First-principles data

r2SCAN run on RuCo5 [P-62m, No. 189] (remark: doubtful) finished: formation energy = 0.10 eV per atom
r2SCAN+D3(BJ) run on FrNa2AsTe4 [I-42m, No. 121] finished: formation energy = -0.63 eV per atom
SCAN+rVV10 run on MgLa3O [Pm-3m, No. 221] finished: formation energy = -1.37 eV per atom
LDA run on ZrWSe2Te2 [P3m1, No. 156] finished: formation energy = -0.57 eV per atom
r2SCAN+SOC run on Ti4CuZn [P4/mmm, No. 123] finished: formation energy = -0.16 eV per atom
vdW-DF3-opt1 run on Na2CdSnSe4 [I-4, No. 82] (remark: doubtful: it relaxed to a cell whose proportions differ from the given one's by over 8%) finished: formation energy = -0.70 eV per atom
rev-vdW-DF2 run on Zr4C2SbTe [P-6m2, No. 187] finished: formation energy = -0.95 eV per atom
r2SCAN run on CoRh2Pd [I-4m2, No. 119] finished: formation energy = 0.06 eV per atom
LDA run on Ge3SSeTe [Cm, No. 8] (remark: doubtful: it includes the strain energy of another functional's geometry) finished: formation energy = -0.22 eV per atom
OFR2 run on ScPd4InGa2 [P4/mmm, No. 123] finished: formation energy = -0.67 eV per atom
LAK run on MgZnCd2Se4 [Cm] (remark: doubtful: it includes the strain energy of another functional's geometry) finished: formation energy = -0.98 eV per atom
LDA run on PdSnS4 [C2/m] finished: formation energy = -0.60 eV per atom
HSE06 run on TiHfW2N4 [Pmm2] (remark: doubtful: it includes the strain energy of another functional's geometry) finished: formation energy = -0.91 eV per atom
r2SCAN run on BaScSe2F [P4/mmm, No. 123] finished: formation energy = -2.77 eV per atom
r2SCAN+D3(BJ)-ATM run on LaZrPO6 [P312, No. 149] finished: formation energy = -3.10 eV per atom
PBEsol run on Pb4Cd2SeTe5 [P3m1] finished: formation energy = -0.35 eV per atom
r2SCAN run on HAlO2 [Cmc2_1, No. 36] (remark: doubtful: it includes the strain energy of another functional's geometry) finished: formation energy = -2.49 eV per atom [observed: formation enthalpy = -995.3 kJ/mol, or -2.579 eV/atom (powder, high-temperature oxide-melt calorimetry)]
OFR2 run on ordered Mg0.75Hg0.25S0.5Te0.5 [P3m1, No. 156] finished: formation energy = -0.92 eV per atom
PET-OMAD-S (machine-learned potential) run on BaS3 [Cmcm] finished: formation energy = -1.09 eV per atom
r2SCAN run on ordered Al1.5Ga0.5STe2 [P1, No. 1] finished: formation energy = -0.70 eV per atom
MS-PBEl run on ordered MnFeIn0.5Ga1.5 [Fmmm, No. 69] (remark: not the ground state; doubtful: it includes the strain energy of another functional's geometry) finished: formation energy = -0.07 eV per atom
SevenNet-0 (machine-learned potential) run on ordered Mg0.75Zn0.25S0.75Te0.25 [Pm, No. 6] finished: formation energy = -1.13 eV per atom
PET-OMat-S (machine-learned potential) run on Ba2Pt3 [P-3m1, No. 164] finished: formation energy = -0.53 eV per atom
HSE06 run on ordered Rb0.25K0.75CuO [Imm2, No. 44] finished: formation energy = -0.99 eV per atom